First-principles data

Re2Tc5Os2Ge (Amm2) was studied in r²SCAN, where its atomic volume equals 14.2 Å³/atom.

Within r²SCAN, TlCuFe2Se2S2 (Ccc2) is found to have a density ρ of 4.93 g/cm³, an E_compound − E_competing phases of 28 meV/atom and an E_coh of 3.77 eV atom⁻¹.

V5Ru2Pt3 (P4/mmm) was studied in r²SCAN, where its largest atomic magnetic moment equals 1.58 μ_B, its J_s equals 0.01 T, its magnitude of the spin polarization at the Fermi level equals 3 % and its energy of the lowest non-ferromagnetic order relative to the ferromagnetic state equals -18 meV per magnetic atom.

As measured, SiO2 (P42/mnm) has an optical gap of 8.75 eV (single crystal, 290 K, optical absorption threshold). SiO2 (Ama2, orthorhombic) was studied in HSE06, where its calculated minimum direct band gap equals 7.57 eV.